PET-MAD-S 1.6 (machine-learned potential) gives tetragonal W₅MoSi₂ (P-4m2) (remark: without LO-TO splitting) a highest Γ-point phonon frequency of 323 cm⁻¹.
GGA-PBEsol gives tetragonal V₂Ir₃Si (P4/mmm) a bulk modulus K of 293 GPa.
SCAN+rVV10 predicts that trigonal SbGa₃N₃As (P3m1) has an average volume per atom of 15.7 Å³ per atom.
GGA-PBEsol gives tetragonal PtCuAl₂ (I-4m2) a lowest ω_opt(Γ) (< 0 if imaginary) of 130.6 cm⁻¹, a phonon contribution to the basal-plane electrical resistivity at 300 K of 6.965 μΩ·cm, a phonon-limited resistivity along the c axis at 300 K of 14.38 μΩ·cm, a λ of 0.240 and an electron mean free path at 300 K of 18.65 nm.
r²SCAN0 gives rhombohedral SrHfF₆ (R-3m) (on the lattice of SrTiF6) a calculated electronic band gap of 10.55 eV.
GGA-PBEsol predicts that monoclinic Au₁₀ZnAg (C2/m) has an average volume per atom of 16.7 Å³ per atom.
GGA-PBEsol gives tetragonal CuIn₃Sb₂Te₂ (P-4m2) (-3% uniaxial strain along [100], other dimensions held) a lowest ω_opt(Γ) (< 0 if imaginary) of 28.50 cm⁻¹.
HSE gives Ni3In2Ge (P6/mmm) (-0.8% biaxial strain in the (11-20) plane) an electronic DOS in a window of about ±0.2 eV centered on the Fermi energy of 0.385 states/eV per atom, an elastic strain energy of 0.951 meV/atom and an avg. in-plane stress (+ = tension) of -1.213 GPa.
HSE06+D3(BJ) predicts that rhombohedral WSSe (R3m) (+0.5% biaxial strain in the (0001) plane) has a calculated electronic band gap of 1.23 eV. Measurements on WSSe (R3m) find an optical gap of 1.84 eV (film, 1 layer, photoluminescence band centre).
PBE0 predicts that tetragonal K₃Ca₂F₇ (I4/mmm) has a calculated lowest direct bandgap of 8.953 eV.
GGA-PBEsol predicts that rhombohedral Ga₇P₃As₂Sb₂ (R3m) has a ΔHf of -0.25 eV/atom.
GW (G₀W₀@r²SCAN) predicts that orthorhombic CdZn₃Se₄ (Amm2) has a calculated lowest direct bandgap of 2.324 eV. Experiment gives CdZn3Se4 (alloy, F-43m) a band gap of 2.46 eV (film, 15 K, photoluminescence).